At the r²SCAN level, FeCoB2 (P21/m) shows a V/N of 7.8 A^3/atom.
According to r²SCAN, RhBa2O4 (I41/acd, #142) has a V/N of 15.3 A^3/atom.
At the r²SCAN level, CoErGe (Pnma, #62) shows a V/N of 17.2 A^3/atom.
According to r2SCAN+rVV10, C4N5S3Cl3 (P21/m, #11) has a V/N of 16.6 A^3/atom. When it is measured, the volume is 17.36 Å³/atom (293 K, diffraction).
According to r2SCAN+U, YCrTiO5 (Pbam) has a V/N of 11.4 A^3/atom.
At the r²SCAN level, ZnRh9Mo2 (P4/mmm, #123) shows a V/N of 13.9 A^3/atom.
At the r2SCAN+rVV10 level, Cs2AgBi (Cmcm) shows a V/N of 42.5 A^3/atom.
According to r²SCAN, MoScO4Cl (P4/nmm, #129) has a V/N of 17.8 A^3/atom.
At the r²SCAN level, RuCo4Hf (F-43m, #216) shows a V/N of 12.8 A^3/atom.
At the r²SCAN level, FeMnCaAs2 (I-4m2, #119) shows a V/N of 19.4 A^3/atom.
At the r2SCAN+rVV10 level, AlCs2BSe4 (C2, #5) shows a V/N of 31.3 A^3/atom.
At the r2SCAN+rVV10 level, GeN2I2 (C2/m, #12) shows a V/N of 31.0 A^3/atom.
At the r2SCAN+rVV10 level, C9H21O4P (P63) shows a V/N of 7.9 A^3/atom.
At the r²SCAN level, MoNb3Ta4 (P4/mmm, #123) shows a V/N of 17.7 A^3/atom.
According to r²SCAN, Al3GaLi4O8 (R-3m, #166) has a V/N of 8.2 A^3/atom.
At the r²SCAN level, Cu5Ge (R32, #155) shows a V/N of 12.0 A^3/atom.